BaCaHgP2 (Cmc21) | PET-OMat-S (machine-learned potential) | E_f: -0.85 eV per atom
Ba2Zn7Ga (P-4m2) | r2SCAN | E_f: -0.23 eV per atom
TaCo2Pd (Pmmn) | r2SCAN | E_f: -0.09 eV per atom
HfFeRhIn (F-43m) | r2SCAN | E_f: -0.40 eV per atom
Cd2CoHgTe4 (Pmm2) | N12 (remark: doubtful: it includes the strain energy of another functional's geometry) | E_f: -0.12 eV per atom
Ti3Ga4 (Immm) | PET-OMat-S (machine-learned potential) | E_f: -0.38 eV per atom
La3Pt2N3P2 (I4/mmm) | optB88-vdW (remark: doubtful: it includes the strain energy of another functional's geometry) | E_f: -1.18 eV per atom
C10H12As2O4 (P-1) | HSE06+D3(BJ) | E_f: -0.22 eV per atom
In5GaAl2N4P4 (Pm) | LDA (remark: doubtful: it includes the strain energy of another functional's geometry) | E_f: -0.37 eV per atom
C5H12O4 (I-4) | r2SCAN+rVV10 | E_f: -0.53 eV per atom; vs lab value: formation enthalpy = -920.5 kJ/mol (combustion calorimetry)
Sr2LuIn3O8 (R-3m) | r2SCAN+rVV10 | E_f: -2.57 eV per atom
Ba2Sr2SnS5 (P1), P1 order with 56% unlike pairs | vdW-DF2 (remark: doubtful: it includes the strain energy of another functional's geometry) | E_f: -2.02 eV per atom
Sc7Ni2Te2 (Imm2) | HSE06 | E_f: -0.73 eV per atom
Fe7Ga (I4/mmm) | HSE06 (remark: doubtful) | E_f: -0.07 eV per atom
Ba3LaAg4 (R-3m) | r2SCAN | E_f: -0.21 eV per atom
Ti2Nb2B3 (R-3m) | MACE-MPA-0 (machine-learned potential) | E_f: -0.39 eV per atom
V2MoO8 (Cmm2) | WC (remark: doubtful: it includes the strain energy of another functional's geometry) | E_f: -2.13 eV per atom
Zr2PdAuGa2 (P-3m1), ordered, space group P-3m1, 38% unlike pairs | PET-OMAD-S (machine-learned potential) | E_f: -0.71 eV per atom
RbAuF6 (R-3m) | PBEsol (remark: doubtful: two programs disagree under PBEsol) | E_f: -1.55 eV per atom
Hf3Fe (Pnma) | PBEsol | E_f: -0.15 eV per atom
Ta3Pb3C4Ge2 (Pmm2) | HSE06 (remark: doubtful: it includes the strain energy of another functional's geometry) | E_f: 0.99 eV per atom
Sr2Pt3LiBi4 (P-4m2) | PET-OMAD-S (machine-learned potential) | E_f: -0.59 eV per atom
CoPtGa8 (Cmmm) | r2SCAN | E_f: -0.18 eV per atom
CoPd2AuIn2 (P-4m2) | LDA (remark: doubtful: it includes the strain energy of another functional's geometry) | E_f: -0.09 eV per atom